When a two-dimensional crystal of TaS2 is calculated with DFT-LDA, the work function is 5.28 eV. We ran DFT-LDA on a two-dimensional crystal of HfS2 (180°-twisted bilayer, S-on-Hf stacking) (remark: doubtful) and found that its E_vac − E_VBM is 6.39 eV. When trigonal ordered In0.5Ga0.5Sb (P3m1) ((1,1) superlattice) is calculated with DFT (PBEsol), the formation energy from the elements is -0.08 eV per atom. When a two-dimensional crystal of WTe2 is calculated with rev-vdW-DF2, the formation energy from the elements is 0.02 eV per atom. We ran DFT-LDA on trigonal ordered Sn0.125Ge0.125Si0.75 (P3m1) ((3,3) superlattice) and found that its atomic volume is 21.3 Å^3/atom. We ran DFT (r2SCAN) on monoclinic Hf2ZrCBN (Pm) ((1,1) superlattice) and found that its N(E) within ~0.4 eV of E_F is 0.158 states/eV per atom. When SnGeSe2 (Cm) is calculated with DFT (PBE), the ρ is 5.628 g/cc, the average nearest-neighbor distance is 2.739 Å, the cell length a is 7.401 Å, the cell length b is 4.115 Å, the lattice constant c is 7.149 Å and the β angle of the conventional unit cell is 108.8 degrees. We ran PET-OMat-S (machine-learned potential) on orthorhombic WGeSi (Cmmm) and found that its formation energy from the elements is -0.10 eV per atom. When a two-dimensional crystal of ordered In0.5Ga0.5Te (180°-twisted bilayer with Te in the hollow position) is calculated with HSE06@PBE (remark: doubtful), the E_vac − E_VBM is 5.19 eV. When a sheet of MoS2 (two layers, turned 180°, S over Mo) is calculated with hybrid DFT (HSE06), the E_vac − E_VBM is 5.87 eV. When orthorhombic MnFe3Ni3Co (Amm2) ((1,1) superlattice) is calculated with DFT-LDA (remark: doubtful: it includes the strain energy of another functional's geometry), the formation energy from the elements is 0.16 eV per atom. When a two-dimensional crystal of MoTe2 (180°-twisted bilayer with Te in the hollow position) is calculated with rev-vdW-DF2, the cell length a is 3.535 Å, the average nearest-neighbor distance is 2.730 Å, the distance between the outermost atomic planes is 10.84 Å and the centre-to-centre interlayer spacing is 7.217 Å. When cubic Nb3Sb (Pm-3n) is calculated with PET-OMat-S (machine-learned potential), the formation energy from the elements is -0.26 eV per atom. We ran PBE+D3(BJ) on a two-dimensional crystal of ordered In0.5Ga0.5Se (parallel bilayer, Se-on-In stacking) (remark: doubtful) and found that its E_vac − E_VBM is 5.74 eV. We ran DFT (PBE) on rhombohedral CoIr (R-3m) ((2,2) superlattice) and found that its magnetization M is 0.86 μB per atom. When monoclinic Pt2NiPdGe2Si2 (Pm) ((2,2) superlattice) is calculated with DFT (PBEsol), the N(E) within ~0.4 eV of E_F is 0.283 states/eV per atom. When a two-dimensional crystal of CrPCl is calculated with hybrid DFT (HSE06), the magnetization M is 0.67 μB per atom. We ran MEAM (force field) on orthorhombic MnFe6Co (Amm2) and found that its polycrystalline shear modulus in the Voigt-Reuss-Hill approximation is 79.43 GPa, its VRH-averaged elastic modulus E is 207.6 GPa, its Poisson's ratio (Voigt–Reuss–Hill average) is 0.307, its longitudinal sound velocity v_l (polycrystalline) is 5.977 km/s, its polycrystalline shear wave velocity is 3.156 km/s and its Θ_D (elastic) is 462.9 K. We ran hybrid DFT (HSE06) on a two-dimensional crystal of BiInSeTe2 and found that its calculated minimum direct band gap is 1.379 eV. When monoclinic Sn2Ge2SSeTe2 (Pm) ((4,4) superlattice) is calculated with GLLB-SC, the conduction-band effective mass is 0.26 m₀. We ran PET-OMAD-S (machine-learned potential) on tetragonal Mg3Sb2As2P2 (P-42m) ((2,2) superlattice) and found that its bulk modulus B_0 is 49 GPa. When orthorhombic HfTiTa2N4 (Pmm2) ((2,2) superlattice) is calculated with DFT (PBE), the atomic volume is 10.7 Å^3/atom. When orthorhombic In4N2SbAs (Pmm2) ((1,1) superlattice) is calculated with MACE-MPA-0 (machine-learned potential), the atomic volume is 23.0 Å^3/atom. We ran DFT (PBEsol) on orthorhombic ordered In0.25Al0.75As (Amm2) and found that its hole effective mass (harmonic mean over directions) is 0.178 m₀. We ran MACE-MPA-0 (machine-learned potential) on orthorhombic Ti2Cr2CN3 (Cmmm) ((1,1) superlattice) and found that its atomic volume is 8.7 Å^3/atom. When a sheet of MoSTe (two layers, parallel, Te over Mo) is calculated with DFT-LDA (remark: doubtful), the work function is 6.06 eV. We ran DFT (PBEsol) on InAlNSb (P3m1) and found that its cell length a is 3.877 Å, its lattice constant c is 6.566 Å, its ρ is 5.393 g/cc, its average nearest-neighbor distance is 2.157 Å and its average nearest-neighbor distance for nitrogen atoms is 1.863 Å. When orthorhombic AgPt (Pmmn) ((2,2) superlattice) is calculated with DFT (PBEsol) (remark: doubtful), the N(E) within ~0.4 eV of E_F is 0.704 states/eV per atom. When orthorhombic ordered Hf0.5Ti0.5Si (Pmc21) ((1,1) superlattice) is calculated with rev-vdW-DF2, the N(E) within ~0.4 eV of E_F is 0.363 states/eV per atom. When fluorite CeO2 is calculated with DFT (PBEsol), the formation energy from the elements is -3.50 eV per atom. Experimentally, it has a formation enthalpy of -1089 kJ/mol, or -3.762 eV/atom (fluorite, 298 K). When a two-dimensional crystal of BiSbSTe2 (180°-twisted bilayer, Te-on-Te stacking) is calculated with hybrid DFT (HSE06) (remark: doubtful), the calculated minimum direct band gap is 0.949 eV. We ran MACE-MPA-0 (machine-learned potential) on A-type Lu2O3 and found that its atomic volume is 12.7 Å^3/atom. When Lu2O3 (I213) is measured, the volume is 14.02 Å³/atom (diffraction).